formula; space group; functional; remark; formation enthalpy [eV/atom]; experiment
Sn3Pb2S2Se3; Imm2; HSE06; -; -0.46; -
orthorhombic NbTiGe₂Si₂; F222; r²SCAN; -; -0.43; -
orthorhombic TlRb₂NO₄; Imm2; PBEsol; -; -0.84; -
tetragonal PtMg₂; I4/mcm; HSE06; doubtful: it includes the strain energy of another functional's geometry; -0.80; formation enthalpy -196 kJ/mol (at 298 K, by solution calorimetry)
rhombohedral Cd₃Pb₂STe₄; R3m; HSE06; -; -0.47; -
hexagonal PdMg₅; P-62m; SCAN+rVV10; -; -0.28; -
SrNiZnGe2; I4mm; r²SCAN; -; -0.39; -
orthorhombic H₂Cl₃; Fdd2; HSE06+D3(BJ); doubtful: it relaxed to a cell whose proportions differ from the given one's by over 8%; 0.12; -
SiRu2O6; P-31m; SCAN; doubtful: it includes the strain energy of another functional's geometry; -1.63; -
Al4N3As; Pmm2; RPA@r2SCAN; -; -1.07; -
tetragonal ZnRhSr; P4/nmm; PBEsol; -; -0.27; -
hexagonal Al₂NiAgTi₂; P-6m2; r²SCAN; -; -0.30; -